PBEsol gives HfO₂ [P4₂/nmc, #137] (+4.5% (001) biaxial strain) a mean in-plane stress, positive in tension of 23.82 GPa.
HSE06@PBE gives Ga₂GeSiO₇ [Cm, #8] a calculated band gap of 4.2 eV.
PBEsol gives ordered In₀.₅Al₁.₅O₃ [Cm, #8] a mean electron mass of 0.32 m_e.
RPBE gives a sheet of GaS (+1% uniaxial strain in its plane, at right angles to a shortest lattice vector, other dimensions held) an electron affinity of 3.8 eV.
PBE+D3(BJ) gives ordered GeS₀.₅Se₁.₅ [P3̄m1, #164] an energy of formation of -0.2 eV/atom.
r2SCAN predicts that CdZn₂S₃ [P3m1, #156] (-1.2% uniaxial strain parallel to [11̄00]) has a mean electron mass of 0.18 m_e.
PBE gives ordered Ge₀.₇₅Si₀.₂₅O₂ [C2/m, #12] (-1% uniaxial strain parallel to [001]) a calculated band gap of 1.9 eV.
When unstrained TiO2 (P42/mnm) is measured, the volume is 10.41 Å³/atom (diffraction). PBEsol gives TiO₂-II [Pbcn, #60] (+2% uniaxial strain parallel to [010]) a volume of 10 Å³/atom.
MACE-MPA-0+D3(BJ) (machine-learned potential) predicts that CdS [P6₃/mmc, #194] (uniaxial [112̄0] strain of +2%, laterally clamped) has an energy relative to the unstrained cell of 2.774 meV/atom and a uniaxial stress, positive in tension of 2.137 GPa.
PBEsol predicts that Na₂HCl [R3̄m, #166] (-0.8% (0001) biaxial strain) has a volume of 18 Å³/atom.
PBEsol gives RhAl [P6̄m2, #187] a volume of 14 Å³/atom.
PBE+D3(BJ) predicts that HfSSe [R3m, #160] (+2.4% uniaxial strain parallel to [11̄00]) has an energy relative to the unstrained cell of 4.815 meV/atom and a uniaxial stress, positive in tension of 2.873 GPa.
PBE gives Mo₂RuCoSi₂ [Pmmm, #47] an energy of formation of 0.0 eV/atom.
Experiment gives NbTe2 (monoclinic distorted 1T, C2/m) a highest zone-centre phonon of 254.1 cm⁻¹ (Raman spectroscopy). LDA predicts that NbTe2 [P63/mmc] (remark: without LO-TO splitting) has a top optical phonon of 264 cm-1.
PBE predicts that a sheet of In2Sb2STe5 has an energy of formation of -0.2 eV/atom.
PBEsol gives TiIrSi₂ [Pmmm, #47] a volume of 13 Å³/atom.
In experiments on unstrained Ta2O5 (Pmmm), the volume is 12.73 Å³/atom (diffraction). PET-MAD-S 1.6 (machine-learned potential) gives Ta₂O₅ [Pmmn, #59] (-1% (100) biaxial strain) a volume of 14 Å³/atom.
PBE predicts that ordered Ta₀.₅Nb₀.₅Re [C2/m, #12] (remark: doubtful: it includes the strain energy of another functional's geometry) has an energy of formation of -0.2 eV/atom.
HSE06@PBE predicts that ZrSi₂O₆ [C222, #21] (+2% uniaxial strain parallel to [100]) has a calculated smallest direct gap of 6.943 eV.
rSCAN predicts that Mg2ZrTiO6 [P4/mmm] has a mean electron mass of 0.32 m_e.
PBEsol gives antiperovskite Ti₃AlC (remark: without LO-TO splitting) a top optical phonon of 712 cm-1.
MACE-MPA-0 (machine-learned potential) predicts that ordered NiGe₀.₂₅Si₀.₇₅ [R3, #146] (-1% (112̄0) biaxial strain) has a volume of 12 Å³/atom.
In the lab, unstrained RbCl (rock-salt, Fm-3m) shows an electronic permittivity of 2.18 (300 K). In the lab, unstrained RbCl (rocksalt, Fm-3m) shows a refractive index of 1.49 (single crystal). PBEsol gives RbCl [Pm-3m] (+3% biaxial strain in the (111) plane) a lowest optical phonon at the zone centre (negative if imaginary) of 75.97 cm⁻¹, a mean electronic relative permittivity of 2.696, a long-wavelength refractive index (mean over directions) of 1.642 and a birefringence (extraordinary less ordinary index) of 0.006.
PBEsol gives LiBiTiSnO₆ [R3, #146] (+2.25% uniaxial strain parallel to [112̄0]) an energy relative to the unstrained cell of 1.751 meV/atom and a uniaxial stress, positive in tension of 1.689 GPa.